Computed values

Task: estimate the r2SCAN-L result for Mn3Al (P4/mmm).
Answer: E_form -0.1 eV per atom

Task: estimate the PET-OMat-S (machine-learned potential) result for CdCN2 (R-3m).
Answer: atomic volume 14 A^3/atom
In the lab, it shows a volume of 13.10 Å³/atom (diffraction).

Q: What does PBE0 give for CaCo3SiGe3O12 (R-3)?
A: The largest on-site spin moment is 2.729 Bohr magnetons.

Task: estimate the DFT-r2SCAN result for Nb3Co (P4/mmm) (constrained to the Nb3Ru lattice).
Answer: density of states within about 0.2 eV of the Fermi energy 0.743 states/eV per atom, ⟨vF⟩ 4.847 10⁵ m/s, spin polarization near EF 23.12 % and largest on-site spin moment 1.621 Bohr magnetons